γ-TiAl by r2SCAN+rVV10 → density of states within about 0.2 eV of the Fermi level 0.804 states/eV per atom, mean Fermi velocity 4.055 10⁵ m/s
Sn3Si6C [Imm2, #44], at 2 GPa by rSCAN → density of states within about 0.2 eV of the Fermi level 0.117 states/eV per atom
CdSnSe [P3m1, #156] by MS-PBEl → density of states within about 0.2 eV of the Fermi level 0.329 states/eV per atom, mean Fermi velocity 7.711 10⁵ m/s
L12 MnNi3 [Pm-3m], +0.8% biaxial strain in the (001) plane by DFT (PBEsol) → density of states within about 0.2 eV of the Fermi level 1.130 states/eV per atom, mean Fermi velocity 2.398 10⁵ m/s, spin polarisation near the Fermi level 13.32 %, largest spin moment on one atom 3.071 μB, energy relative to the unstrained cell 1.098 meV/atom, mean in-plane stress, positive in tension 2.058 GPa [experiment: unstrained MnNi3 (Cu3Au type, ordered, Pm-3m): ordered moment 3.18 μB (for Mn, 298 K, neutron diffraction)]
HfW [P21/m], on the lattice of TiW by DFT-LDA → density of states within about 0.2 eV of the Fermi level 0.904 states/eV per atom, mean Fermi velocity 4.678 10⁵ m/s
CuMnAs [P4/nmm, #129], -1% biaxial strain in the (001) plane by DFT (PBEsol) (remark: not the ground state) → density of states within about 0.2 eV of the Fermi level 0.630 states/eV per atom, spin polarisation near the Fermi level -9.33 %, largest spin moment on one atom 2.671 μB, energy relative to the unstrained cell 1.282 meV/atom, mean in-plane stress, positive in tension -1.532 GPa [experiment: CuMnAs (tetragonal Cu2Sb type, P4/nmm): ordered moment 3.6 μB (film, for Mn, 300 K, neutron diffraction)]
HfVW [P4/nmm, #129] by BLYP → density of states within about 0.2 eV of the Fermi level 1.271 states/eV per atom
Nb2IrCo3 [R-3m] by r2SCAN meta-GGA → density of states within about 0.2 eV of the Fermi level 1.470 states/eV per atom
La4Ga2N [I4/mmm, #139] by r2SCAN meta-GGA → density of states within about 0.2 eV of the Fermi level 0.631 states/eV per atom
ordered HgPbAs0.5PSb0.5 [C2, #5], on the lattice of Cd2Pb2AsP2Sb by r2SCAN+rVV10 → density of states within about 0.2 eV of the Fermi level 0.087 states/eV per atom
HfCoGe2 [P4/nmm, #129], +4.5% biaxial strain in the (110) plane by vdW-DF2 → density of states within about 0.2 eV of the Fermi level 0.556 states/eV per atom
Ir2B3 [P6_3/mmc, #194] by LDA (VWN) → density of states within about 0.2 eV of the Fermi level 0.219 states/eV per atom
W3IrPt2 [P4/mmm, #123] by r2SCAN meta-GGA (remark: doubtful: the average over energy may be far from the value at the Fermi level itself, and can even change the other way) → density of states within about 0.2 eV of the Fermi level 0.638 states/eV per atom
Mg2NiAg [P4/mmm, #123] by DFT (PBEsol) → density of states within about 0.2 eV of the Fermi level 0.452 states/eV per atom, mean Fermi velocity 6.665 10⁵ m/s, shear modulus (Hill average) 32.20 GPa, Young's modulus (Hill average) 85.52 GPa, elastic constant C11 114.4 GPa, elastic constant C12 61.94 GPa
Heusler TaRu2Al [Fm-3m, #225] by BLYP → density of states within about 0.2 eV of the Fermi level 0.031 states/eV per atom
MgHfNiZn [F-43m, #216], on the lattice of MgHfPtZn by revTPSS → density of states within about 0.2 eV of the Fermi level 0.577 states/eV per atom, mean Fermi velocity 3.971 10⁵ m/s, largest spin moment on one atom 0.000 μB